Calculated properties

orthorhombic indium orthovanadate (InVO4) (space group Cmcm) / HSE06 hybrid DFT / calculated least direct gap 4.70 eV
rhombohedral InAl2TiO6 (space group R32) / r²SCAN+U / density 4.36 g/cm³ / energy above competing phases 49 meV/atom
orthorhombic Ba5Ti2Tc2O13 (space group Cmcm) / r2SCAN meta-GGA / volume 13.8 Å³/atom
SiSe2 (space group P42/nmc), no spin / r²SCAN+rVV10 / volume 24.5 Å³/atom; vs observed: SiSe2 (Ibam): volume 28.25 Å³/atom (diffraction)
hexagonal HfTiMn3SiH3 (space group P63mc) / DFT (PBEsol) / shear modulus 95 GPa / Young's modulus 244 GPa
VSbO3 (space group Pnma) / r²SCAN+U / volume 11.8 Å³/atom
monoclinic sodium tetratungstate (Na2W4O13) (space group C2/m) / r2SCAN meta-GGA / formation energy -2.33 eV/atom; vs observed: Na2W4O13 (P-1): formation enthalpy -4311 kJ/mol
orthorhombic Ga(CO3)F (space group Pna21) / r²SCAN+rVV10 / net magnetic moment 0.00 μB/atom
monoclinic Cu12Fe17OsO40 (space group C2/m) / r2SCAN meta-GGA / formation energy -1.30 eV/atom
B2 VRu / r2SCAN meta-GGA / shear modulus 101 GPa / Young's modulus 266 GPa
monoclinic CoPd7Ga4 (space group P21/m) / r2SCAN meta-GGA / volume 14.4 Å³/atom
monoclinic LiAlB4C4 (space group C2/m) / r2SCAN meta-GGA / volume 8.9 Å³/atom
Ba3V4Ag3 (space group Cmcm) / r2SCAN meta-GGA / density 5.69 g/cm³ / energy above competing phases 224 meV/atom / cohesive energy 3.28 eV/atom / states at Fermi level 0.70 per eV per atom
tetragonal LiGaAl2As2Se2 (space group P-4m2) / HSE06 hybrid DFT / calculated least direct gap 2.38 eV
antifluorite potassium monoxide (space group Fm-3m) / r2SCAN meta-GGA / shear modulus 15 GPa / Young's modulus 39 GPa
tetragonal Mn3Pd (space group P4/mmm) / PBEsol+DMFT at 600 K with a fixed double counting, paramagnetic / paramagnet's gap by DMFT 0.0 eV / largest instantaneous local moment along one axis by DMFT 3.84 μB / paramagnet's largest lasting local moment along one axis by DMFT 3.70 μB
tetragonal NbTeF2 (space group P4/mmm) / r²SCAN+rVV10 / formation energy -2.12 eV/atom
L21 ScCo2Si (210) surface / r2SCAN meta-GGA / work function 3.71 eV
hexagonal Re6MnB3 (space group P63mc), double counting: fixed, kelvin: 600 / PBEsol+DMFT at 600 K with a fixed double counting, paramagnetic / paramagnet's gap by DMFT 0.0 eV / mass enhancement by DMFT 1.40 / electronic heat capacity coefficient γ by DMFT, per formula unit 19.9 mJ/(mol K²) / paramagnet's largest lasting local moment along one axis by DMFT 0.90 μB / largest instantaneous local moment along one axis by DMFT 2.14 μB
orthorhombic AgZnBSe3 (space group I212121) / r²SCAN+rVV10 / density 5.80 g/cm³ / energy above competing phases 42 meV/atom / cohesive energy 3.56 eV/atom
monoclinic Sr2IrO5 (space group P21/c) / r2SCAN meta-GGA / volume 13.6 Å³/atom
tetragonal Fe3RhAl4 (space group I4/mmm) / r2SCAN meta-GGA / net magnetic moment 0.37 μB/atom
monoclinic Rb3Cu2Cl9 (space group C2/c) / HSE06 hybrid DFT / calculated band gap 1.84 eV
B1 silver monofluoride / r2SCAN meta-GGA / density 7.07 g/cm³ / cohesive energy 3.01 eV/atom / states at Fermi level 0.055 per eV per atom; vs observed: density 7.076 g/cm³ (rock salt (B1)), cohesive energy 571 kJ/mol (heats of formation)